First-principles data

r²SCAN+rVV10 run on Ca2NbN2 in R3m finished: calculated band gap = 0.00 eV
HSE06 run on BaSbF in Pnma finished: calculated band gap = 0.00 eV
HSE06 run on Rb3PdH3 in P4/mmm finished: calculated band gap = 2.12 eV
r2SCAN run on Li10Cu2O7 in I-4m2 finished: calculated band gap = 0.82 eV
r2SCAN run on Y3Ru2Si3 in Cmcm finished: calculated band gap = 0.00 eV
G0W0 with spin-orbit coupling run on rubidium hexafluorotantalate in R-3 finished: calculated band gap = 11.10 eV
PBE run on LaLu2O4Cl in Cmcm finished: calculated band gap = 3.72 eV
HSE06+D3 run on Be2TiSe4 in I-42m finished: calculated band gap = 2.63 eV
HSE06 run on cubic magnesium peroxide finished: calculated band gap = 6.35 eV; vs experimental value: MgO2 (Pa-3): optical gap 4.41 eV (nanostructure, UV-Vis absorption)
r²SCAN+rVV10 run on RbF·H2O in Imm2 finished: calculated band gap = 5.70 eV
r2SCAN run on MgCo2P2 in I4/mmm finished: calculated band gap = 0.00 eV
r2SCAN run on Mn3F8 in P-1 finished: calculated band gap = 0.33 eV